## trigonal YScAlN3 (P3m1), -3% (0001) biaxial strain
PBEsol results
volume: 10.7 Å³ per atom

## rock-salt NaCl (Fm-3m), +1.6% uniaxial strain along [110]
PBEsol results
volume: 22.0 Å³ per atom
observed: unstrained NaCl (Fm-3m): volume 21.99 Å³/atom (293 K, diffraction)